Simulation summary

According to HSE06, Cd6S5Te in R3 (+0.5% uniaxial strain along [1-100]) has a volume of 27 Å3/atom.

According to vdW-DF-C09, cubic Li-Ta-Rh-Tl compound LiTaRhTl in F-43m has a volume of 16 Å3/atom.

At the r2SCAN level, tetragonal Sr4GeS5 in I4/m shows a volume of 26 Å3/atom.

According to r2SCAN, Cu2ZnSnS4 in Pmn21 (-2.4% biaxial strain in the (010) plane) has a volume of 19 Å3/atom. Measurements on unstrained Cu2ZnSnS4 (I-4) find a volume of 20.02 Å³/atom (293 K, diffraction).

According to r2SCAN, tetragonal V-W-Al compound V3W2Al in P4/mmm has a volume of 14 Å3/atom.

At the PET-OMat-S (machine-learned potential) level, NiCo2Ge2 in P4/mbm (at 10 GPa) shows a volume of 12 Å3/atom.

At the rev-vdW-DF2 level, tellurite (TeO2) (at 6 GPa) shows a volume of 14 Å3/atom. Experimentally, TeO2 (Pbca) at ambient pressure has a volume of 15.36 Å³/atom (diffraction).

According to SevenNet-l3i5+D3(BJ) (machine-learned potential), monoclinic BiSeI in P21/m has a volume of 35 Å3/atom. Experiment gives BiSeI (Pnma) a volume of 32.34 Å³/atom (293 K, diffraction).

According to revTPSS, tetragonal Ge3SeTe2 in I4/mmm has a volume of 24 Å3/atom.

According to SevenNet-l3i5 (machine-learned potential), triclinic HfTiMo2O10 (hafnium titanium molybdenum oxide) in P-1 has a volume of 17 Å3/atom.

At the SevenNet-0 (machine-learned potential) level, cubic Sc-Cu-Sn compound ScCu4Sn in F-43m shows a volume of 15 Å3/atom.

According to SevenNet-0 (machine-learned potential), orthorhombic Sn2CSi5 in Cmm2 has a volume of 20 Å3/atom.

At the TM level, MgPtSi in Pnma shows a volume of 16 Å3/atom.

At the PET-OMat-S (machine-learned potential) level, Cu3Ag2Sn in Amm2 (+3.6% uniaxial strain along [100]) shows a volume of 16 Å3/atom.

According to HSE06, trigonal Cd3Hg3S2Se4 in P3m1 has a volume of 28 Å3/atom.

At the MACE-MPA-0 (machine-learned potential) level, monoclinic Mn3AsCl2Br in Pm shows a volume of 30 Å3/atom.

According to r2SCAN, tetragonal URh2Si2 (uranium rhodium silicide) in I4/mmm has a volume of 16 Å3/atom. Experiment gives URh2Si2 (I4/mmm) a volume of 16.10 Å³/atom (diffraction).

At the SevenNet-0 (machine-learned potential) level, NbNi2Fe in P4/mmm shows a volume of 13 Å3/atom.

According to SevenNet-0 (machine-learned potential), orthorhombic FeMn2Si2 (iron manganese silicide) in Immm (remark: doubtful: it relaxed to a cell whose proportions differ from the given one's by over 8%) has a volume of 12 Å3/atom.

At the PET-OMat-S+D3(BJ) (machine-learned potential) level, C2HI5 in Pnma (at 1.5 GPa) shows a volume of 28 Å3/atom.

At the PBEsol level, rhombohedral YCuO3 (yttrium copper oxide) in R-3c shows a volume of 11 Å3/atom.

According to r2SCAN, tetragonal Ca-Ni-Au-Ga compound Ca2NiAu3Ga4 in P-4m2 (+1.2% biaxial strain in the (100) plane) has a volume of 19 Å3/atom.

At the r2SCAN level, rhombohedral Zr-Ir-Co compound Zr4Ir2Co in R-3m (at 8 GPa) shows a volume of 18 Å3/atom.

According to HSE12s+SOC, Sr2Ag2PSb in P-6m2 (+1.5% biaxial strain in the (10-10) plane) has a volume of 27 Å3/atom.